Calculated properties

formula & space group & system & method & remark & result & measured \\
\hline
MgTi2Pd3 & P4/mmm & on the lattice of MgSc2Pd3 & HISS & doubtful: the cell isn't fully relaxed & density of electronic states g(E) within roughly 0.2 eV on either side of the Fermi level 0.534 states/eV per atom; spin polarisation near the Fermi level 12.48 %; largest single-site spin moment (m_max) 1.113 μ_B & - \\
LiScCuAl & F-43m & - & WC & - & density of electronic states g(E) within roughly 0.2 eV on either side of the Fermi level 0.132 states/eV per atom & - \\
L11 PtCu & - & - & BEEF-vdW & - & density of electronic states g(E) within roughly 0.2 eV on either side of the Fermi level 0.430 states/eV per atom; avg. Fermi velocity vF 7.428 10⁵ m/s; Drude plasma energy ħω_p averaged over directions 6.778 eV; unscreened plasma energy in the basal plane 7.546 eV; Drude plasma frequency for light polarized along c 4.891 eV; orientation-averaged ρλ product 8.519 10⁻¹⁶ Ω m² & - \\
TiAl2Si & I-4m2 & at the lattice parameters of ZrAl2Si & r2SCAN & - & density of electronic states g(E) within roughly 0.2 eV on either side of the Fermi level 0.265 states/eV per atom; avg. Fermi velocity vF 2.874 10⁵ m/s; unscreened plasma energy in the basal plane 2.174 eV; in-plane ρ0 × λ (⊥ c) 36.08 10⁻¹⁶ Ω m² & - \\
Cu5Al3 & Cmmm & at the lattice parameters of Ag5Al3 & rVV10 & - & density of electronic states g(E) within roughly 0.2 eV on either side of the Fermi level 0.285 states/eV per atom & - \\
Lu2Pd2Ge & Immm & - & PBEsol & - & density of electronic states g(E) within roughly 0.2 eV on either side of the Fermi level 0.612 states/eV per atom; G_VRH 34.52 GPa; Hill Young's modulus EH 94.28 GPa; Drude plasma energy ħω_p averaged over directions 4.321 eV; orientation-averaged ρλ product 13.22 10⁻¹⁶ Ω m²; VRH Poisson's ratio 0.365 & - \\
L12 NbRu3 & Pm-3m & +1% uniaxial strain along [001] & SCAN+rVV10 & - & density of electronic states g(E) within roughly 0.2 eV on either side of the Fermi level 0.999 states/eV per atom; avg. Fermi velocity vF 5.207 10⁵ m/s; E_strain 1.350 meV per atom; uniaxial stress (tension positive) 3.042 GPa & - \\
RuAu3 & Cmmm & - & PBEsol & - & density of electronic states g(E) within roughly 0.2 eV on either side of the Fermi level 0.743 states/eV per atom; avg. Fermi velocity vF 3.749 10⁵ m/s; G_VRH 57.12 GPa; Hill Young's modulus EH 156.9 GPa; Drude plasma energy ħω_p averaged over directions 5.082 eV; orientation-averaged ρλ product 10.68 10⁻¹⁶ Ω m² & - \\
NdTaSbO & P4/nmm & - & HSE06 & - & density of electronic states g(E) within roughly 0.2 eV on either side of the Fermi level 0.894 states/eV per atom; spin polarisation near the Fermi level 87.71 %; largest single-site spin moment (m_max) 3.020 μ_B & - \\
Ag2HfAs2 & P-3m1 & - & LAK & - & density of electronic states g(E) within roughly 0.2 eV on either side of the Fermi level 0.066 states/eV per atom & - \\
AuCuAg & P3m1 & - & r2SCAN+SOC & - & density of electronic states g(E) within roughly 0.2 eV on either side of the Fermi level 0.274 states/eV per atom & - \\
YScGa & P4/nmm & at the lattice parameters of YScSn & PBEsol & - & density of electronic states g(E) within roughly 0.2 eV on either side of the Fermi level 1.556 states/eV per atom; Drude plasma energy ħω_p averaged over directions 2.206 eV; unscreened plasma energy in the basal plane 2.348 eV; Drude plasma frequency for light polarized along c 1.891 eV; orientation-averaged ρλ product 19.95 10⁻¹⁶ Ω m²; in-plane ρ0 × λ (⊥ c) 17.79 10⁻¹⁶ Ω m² & - \\
TaC & P-62m & on the lattice of TaN & r2SCAN+D3(BJ) & - & density of electronic states g(E) within roughly 0.2 eV on either side of the Fermi level 0.588 states/eV per atom & - \\
MnFe2Ru & I4/mmm & - & PBEsol & - & density of electronic states g(E) within roughly 0.2 eV on either side of the Fermi level 1.498 states/eV per atom; avg. Fermi velocity vF 3.398 10⁵ m/s; G_VRH 165.1 GPa; Hill Young's modulus EH 422.6 GPa; C11 448.8 GPa; C12 260.1 GPa & - \\
Mg4NiRh & Cmmm & - & HSE06 & - & density of electronic states g(E) within roughly 0.2 eV on either side of the Fermi level 0.241 states/eV per atom; G_VRH 44.91 GPa; Hill Young's modulus EH 108.7 GPa; VRH Poisson's ratio 0.210; longitudinal sound velocity vl (polycrystalline) 5.370 km s⁻¹; transverse acoustic velocity vT in polycrystalline form 3.253 km s⁻¹ & - \\
Mg2LaPtGa & I4mm & - & PBEsol & - & density of electronic states g(E) within roughly 0.2 eV on either side of the Fermi level 0.604 states/eV per atom; Drude plasma energy ħω_p averaged over directions 4.912 eV; unscreened plasma energy in the basal plane 5.282 eV; Drude plasma frequency for light polarized along c 4.071 eV; orientation-averaged ρλ product 12.19 10⁻¹⁶ Ω m²; in-plane ρ0 × λ (⊥ c) 10.36 10⁻¹⁶ Ω m² & - \\
Ta2ZrTiN4 & Cmmm & on the lattice of Hf2ZrTiN4 & LAK & doubtful: the k-mesh, or the interpolation on it, may be too coarse & density of electronic states g(E) within roughly 0.2 eV on either side of the Fermi level 0.400 states/eV per atom & - \\
Mg3PtAl3Ge2 & P-62m & - & r2SCAN & - & density of electronic states g(E) within roughly 0.2 eV on either side of the Fermi level 0.202 states/eV per atom & - \\
Sc3RhIn2 & P4/mmm & - & HSE06 & - & density of electronic states g(E) within roughly 0.2 eV on either side of the Fermi level 0.423 states/eV per atom & - \\
Hf3NbCN3 & Immm & - & r2SCAN+SOC & - & density of electronic states g(E) within roughly 0.2 eV on either side of the Fermi level 0.276 states/eV per atom & - \\
ScCo2Sn & Fm-3m & +3% biaxial strain in the (001) plane & r2SCAN & - & density of electronic states g(E) within roughly 0.2 eV on either side of the Fermi level 0.636 states/eV per atom; avg. Fermi velocity vF 3.208 10⁵ m/s; spin polarisation near the Fermi level -14.70 %; largest single-site spin moment (m_max) 0.978 μ_B; mean in-plane stress σ∥ (positive = tensile) 6.792 GPa & unstrained ScCo2Sn (Fm-3m): ordered moment 0.55 μB (for Co, magnetization at 5 K) \\
TiNiSi4 & R-3m & -1.5% uniaxial strain along [11-20] & PBEsol & - & density of electronic states g(E) within roughly 0.2 eV on either side of the Fermi level 0.350 states/eV per atom; E_strain 1.617 meV per atom; uniaxial stress (tension positive) -2.377 GPa & - \\
LaAuZn2Sn & I4mm & at the lattice parameters of SrAuZn2Sn & HSE06 & - & density of electronic states g(E) within roughly 0.2 eV on either side of the Fermi level 0.353 states/eV per atom & - \\
Cu6In2N & Fm-3m & - & LDA & doubtful & density of electronic states g(E) within roughly 0.2 eV on either side of the Fermi level 0.468 states/eV per atom & - \\